Q: What does EAM (force field) give for Al₄AuCu in Cccm?
A: The average volume per atom is 17 Å³ per atom.

Task: estimate the PET-OMAD-S (machine-learned potential) result for AlInN₂ in I-42d.
Answer: average volume per atom 13 Å³ per atom

Task: estimate the PET-OMat-S (machine-learned potential) result for CoGe (cobalt monogermanide) in Pm-3m.
Answer: average volume per atom 13 Å³ per atom

Task: estimate the PET-OMat-S (machine-learned potential) result for Ga₂O₃ (gallium sesquioxide) in P-3m1.
Answer: average volume per atom 12 Å³ per atom
In the lab, Ga2O3 (C2/m) shows a volume of 10.44 Å³/atom (273 K, diffraction).

Task: estimate the DFT-LDA result for Ge₄N₄OS in Cm.
Answer: average volume per atom 14 Å³ per atom

Q: What does PET-OMat-S (machine-learned potential) give for GdRu4Ga8 in I4/mmm (-1.5% biaxial strain in the (001) plane)?
A: The average volume per atom is 16 Å³ per atom.

Q: What does MACE-MPA-0+D3(BJ) (machine-learned potential) give for MgZn2O3 in P3m1 (-1.5% biaxial strain in the (10-10) plane)?
A: The average volume per atom is 12 Å³ per atom.

Q: What does GGA-PBE give for L12 Ir₃Zr?
A: The average volume per atom is 16 Å³ per atom.
Experimentally, it has a volume of 15.29 Å³/atom (diffraction).

Task: estimate the PET-MAD-S 1.6 (machine-learned potential) result for Nb7Co6 in R-3m.
Answer: average volume per atom 14 Å³ per atom

Q: What does GGA-PBE give for HfO₈TiV₂ in P2 ((001) biaxial strain, ε = +0.8%)?
A: The average volume per atom is 12 Å³ per atom.

Task: estimate the MACE-MPA-0 (machine-learned potential) result for CuI₄Na₃ in R-3m.
Answer: average volume per atom 31 Å³ per atom

Q: What does GGA-PBEsol give for SnCdSe2 in P4/mmm?
A: The average volume per atom is 24 Å³ per atom.

Q: What does GGA-PBEsol give for LiAuSn2 in P-3m1?
A: The average volume per atom is 22 Å³ per atom.

Task: estimate the DFT-LDA result for CN₂Ti₃ in P2₁/m.
Answer: average volume per atom 9 Å³ per atom

Q: What does r2SCAN meta-GGA give for C₅Si in P3m1 ((0001) biaxial strain, ε = +1.5%)?
A: The average volume per atom is 7 Å³ per atom.

Q: What does MS2 give for HfSnSi2O8 in I-4m2?
A: The average volume per atom is 11 Å³ per atom.

Q: What does rev-vdW-DF2 give for InGa3Se4 in Cm?
A: The average volume per atom is 26 Å³ per atom.

Task: estimate the GGA-PBE result for AgNi2Al in P3m1 (-2.4% biaxial strain in the (10-10) plane).
Answer: average volume per atom 13 Å³ per atom

Q: What does GGA-PBE give for C₄HfTa₃ in Pm-3m (P = 7.5 GPa)?
A: The average volume per atom is 11 Å³ per atom.

Q: What does GGA-PBEsol give for AsNa₆O₈P in P23 (P = 2.5 GPa)?
A: The average volume per atom is 13 Å³ per atom.

Task: estimate the PBE+U result for As₂Co₂NiO₈ in P2₁/c.
Answer: average volume per atom 12 Å³ per atom

Q: What does PET-OMat-S (machine-learned potential) give for YScN2 in Imma?
A: The average volume per atom is 13 Å³ per atom.

Q: What does PET-OMAD-S (machine-learned potential) give for Al₃In₃Zr₂ in P-4m2 (under uniaxial strain of -1.5% in the [001] direction)?
A: The average volume per atom is 19 Å³ per atom.

Task: estimate the DFT-LDA result for Hg6SeS2Te3 in P31m.
Answer: average volume per atom 30 Å³ per atom

Q: What does MACE-MPA-0 (machine-learned potential) give for Lu₄O₁₂Ti₃ in R-3 (P = 16 GPa)?
A: The average volume per atom is 10 Å³ per atom.

Task: estimate the AM05 result for O₆SnSr₂Ti in P4/mmm.
Answer: average volume per atom 13 Å³ per atom

Q: What does SevenNet-0 (machine-learned potential) give for HITi in P6₃/mmc?
A: The average volume per atom is 24 Å³ per atom.

Q: What does rVV10 give for TiS₂ (titanium disulphide) in P6₃/mmc (under uniaxial strain of -1.5% in the [0001] direction)?
A: The average volume per atom is 19 Å³ per atom.
Experiment gives unstrained TiS2 (C2/m) a volume of 39.12 Å³/atom (diffraction).

Q: What does revPBE give for LaInPb in I41md?
A: The average volume per atom is 34 Å³ per atom.

Task: estimate the r2SCAN meta-GGA result for hexagonal nickel monotelluride ((0001) biaxial strain, ε = -0.5%).
Answer: average volume per atom 18 Å³ per atom
Experimentally, unstrained NiTe (P63/mmc) has a volume of 18.15 Å³/atom (diffraction).

Q: What does DFT-LDA give for As₃Ga₃In₂P₂ in R3m?
A: The average volume per atom is 23 Å³ per atom.

Q: What does PET-OMat-S (machine-learned potential) give for NaSbSeTe in P3m1 (remark: doubtful: it relaxed to a cell whose proportions differ from the given one's by over 8%)?
A: The average volume per atom is 37 Å³ per atom.